compound; symmetry; case; functional; remark; result; measured
WNb2Al; P4/mmm; -; PET-OMAD-S (machine-learned potential); -; "shear modulus (VRH average) 71.12 GPa; E_VRH 187.7 GPa; C11 256.4 GPa; C12 151.2 GPa; C13 126.6 GPa; C33 240.7 GPa"; -
Zn3Al2; I4/mmm; -; HSE06 hybrid DFT; -; calculated band-gap energy 0.00 eV; -
Sn2ZrF8; C2/m; (001) in-plane biaxial strain of -2.4%; HSE06+BSE; -; "Eb (lowest direct exciton) 0.930 eV; EX (lowest bright state) 4.143 eV; refractive index at 589 nm including excitonic effects 1.901"; -
Cd2MgZn3S2Se4; P1; -; PBEsol+U; doubtful: it includes the strain energy of another functional's geometry; enthalpy of mixing ΔH_mix from the Imm2 end members CdZn2SSe2 and CdMg2SSe2 4.916 meV atom⁻¹; -
ScAlO3; Pm-3m; -; SevenNet-l3i5 (machine-learned potential); -; enthalpy of formation -2.83 eV per atom; -
ordered CsSnBr1.25Cl1.75; Pm; -; GGA-PBEsol; -; average volume per atom 33.1 Å³ per atom; -
CaAg2SeTe; P3m1; -; DFT-LDA; doubtful: it includes the strain energy of another functional's geometry; enthalpy of formation -0.70 eV per atom; -
MgSi; P21/m; -; GGA-PBEsol; -; "near-Fermi-level density of states (DOS, window half-width ≈ 0.2 eV) 0.259 states/eV per atom; average Fermi velocity 6.762 10⁵ m/s; direction-averaged ωp 4.460 eV; ⟨ρλ⟩ (orientational average) 20.16 10⁻¹⁶ Ω m²"; -
orthorhombic WO3; Pbcn; +1% uniaxial strain parallel to [100]; r2SCAN meta-GGA; -; average volume per atom 13.6 Å³ per atom; unstrained WO3 (P21/c): volume 13.22 Å³/atom (diffraction)
ordered Sn0.25Si0.75; Cm; (001) in-plane biaxial strain of -1.5%; GGA-PBEsol; -; average volume per atom 22.7 Å³ per atom; -
ScGeSe3; Cmc21; +1% biaxial strain in the (010) plane, other dimensions held; DFT-LDA; -; near-Fermi-level density of states (DOS, window half-width ≈ 0.2 eV) 0.290 states/eV per atom; -
ordered FeAl1.5Ga0.5; C2; -; SevenNet-0 (machine-learned potential); -; "shear modulus (VRH average) 25.63 GPa; E_VRH 71.90 GPa; frequency of the highest optical mode at Γ in the computed cell 393.5 cm^-1; enthalpy of mixing ΔH_mix from the Fddd end members FeAl2 and FeGa2 -10.89 meV atom⁻¹; ν_VRH 0.403; longitudinal wave velocity of the polycrystalline aggregate 5.296 km s⁻¹"; -
LaY3Sb2Se2; Pm; -1% biaxial strain in the (100) plane; PET-OMAD-S (machine-learned potential); -; lowest optical-branch frequency at the BZ center (negative for an imaginary mode) 62.26 cm^-1; -
Au6InSn; P-6m2; -; DFT-LDA; -; average volume per atom 17.8 Å³ per atom; -
Mg2PtCu; Fm-3m; -; PET-MAD-S 1.6 (machine-learned potential); -; "C44 69.76 GPa; ν_VRH 0.368"; -
ordered K0.5Na0.5Mg0.25Zn0.75P; Fmm2; -; r2SCAN meta-GGA; -; enthalpy of formation -0.58 eV per atom; -